Within PBEsol, Co$_{5}$Ga$_{6}$ (#71) is found to have a volume of 12.4 A^3/atom.
Within r2SCAN, HfV$_{3}$Mg$_{2}$C$_{2}$ (#156) is found to have a volume of 14.5 A^3/atom.
Within MACE-MPA-0 (machine-learned potential), LaAgW$_{2}$O$_{8}$ (#82) (under uniaxial strain of +1.5% in the [110] direction) is found to have a volume of 14.5 A^3/atom.
SbS$_{2}$ (#12) was studied in rev-vdW-DF2, where its volume equals 25.1 A^3/atom.
Within PBEsol, fcc Rh (under uniaxial strain of +2% in the [110] direction) is found to have a volume of 13.6 A^3/atom. In experiments on unstrained Rh (Fm-3m), the volume is 13.75 Å³/atom (diffraction).
Within r2SCAN, ordered CaAl$_{1.5}$Ga$_{2.5}$ (#38) (+2% equibiaxial strain in (010)) is found to have a volume of 21.0 A^3/atom.
Within rigid-ion Morse (force field), ZnZrO$_{3}$ (#62) is found to have a volume of 11.5 A^3/atom.
LuHI$_{2}$ (#194) was studied in r²SCAN+D3(BJ), where its volume equals 25.5 A^3/atom.